{"compound": "tetragonal diplatinum silicide", "system": "substitutional Ga impurity at the Pt site (GaPt), 12.5% Ga-doped", "method": "TM", "density of states within about 0.4 eV of the Fermi energy [states/eV per atom]": 0.385}
{"compound": "BiAuO2", "space_group": "P21/m, no. 11", "system": "(001) surface plane, d_slab = 11.8 Å", "method": "r2SCAN", "electron affinity (EA) [eV]": 3.15}
{"compound": "RhRuZrMg", "space_group": "F-43m, no. 216", "method": "SevenNet-0 (machine-learned potential)", "polycrystalline P-wave velocity [km/s]": 5.113, "transverse sound velocity vt of the polycrystalline aggregate [km/s]": 2.220, "θD from the mean sound velocity [K]": 293.4}
{"compound": "CrSrF4", "space_group": "I4/mcm, no. 140", "method": "HSE06", "a [Å]": 5.719, "c lattice constant [Å]": 10.91, "experiment": "a = 5.673, c = 10.92 Å (diffraction)"}
{"compound": "PtPd2F9", "space_group": "P321, no. 150", "method": "PBEsol", "volume per atom [Å^3/atom]": 16.3}
{"compound": "In5Ti2Zr", "space_group": "I4/mmm, no. 139", "system": "(100) surface plane, d_slab = 4.3 Å", "method": "HSE06", "workfunction [eV]": 3.95}
{"compound": "strontium orthostannate (Sr2SnO4)", "space_group": "Cmce, no. 64", "system": "substitutional Ga impurity at the Sn site (GaSn), sublattice concentration 1/4", "method": "PBEsol", "cell spin magnetic moment [μB]": 1, "highest spin moment of any atom [μB]": 0.176}
{"compound": "BeSb2", "space_group": "C2/c, no. 15", "method": "MACE-MPA-0 (machine-learned potential)", "G_Hill [GPa]": 22.77, "modulus of elasticity (Hill average) [GPa]": 60.27, "Poisson's ratio νH in the Hill approximation": 0.324}
{"compound": "Rh2MoTi3", "space_group": "P-3m1, no. 164", "method": "HSE06", "remark": "doubtful: it includes the strain energy of another functional's geometry", "heat of formation [eV per atom]": -0.80}
{"compound": "BiIn2SbO8", "space_group": "Immm, no. 71", "method": "rSCAN", "remark": "doubtful: it includes the strain energy of another functional's geometry", "mixing enthalpy with respect to Cmmm InBiO4 and Cmmm InSbO4 [meV per atom]": 2.53}
{"compound": "NiCdF4", "space_group": "Cmmm, no. 65", "system": "(010) surface plane, d_slab = 10.4 Å", "method": "LDA+U", "highest spin moment of any atom [μB]": 1.757}
{"compound": "Ba2MgAg3Sn4", "space_group": "C222", "system": "As substituting for Sn (site 1 of 3), 1 in 12", "method": "MACE-MPA-0 (machine-learned potential)", "energy of substitution [eV]": 0.03}
{"compound": "La8Sn5P", "space_group": "I-4", "system": "neutral Sn interstitial, 28-atom cell", "method": "HSE06", "density of states within about 0.4 eV of the Fermi energy [states/eV per atom]": 0.610}
{"compound": "NiRuTi2Ge2", "space_group": "Pmn21, no. 31", "method": "PET-OMat-S (machine-learned potential)", "wavenumber of the lowest-lying optical phonon at the Brillouin zone centre (negative if imaginary) [cm⁻¹]": 80.70}
{"compound": "SrPO3F", "space_group": "P21/c", "system": "H substituting for F, 1 in 4", "method": "GW (G0W0 from r²SCAN)", "calculated maximum gap around the Fermi energy [eV]": 8.720, "calculated occupied-unoccupied gap [eV]": 8.720}
{"compound": "Ti2TaMoC3", "space_group": "P-1", "method": "PBEsol", "volume per atom [Å^3/atom]": 11.5}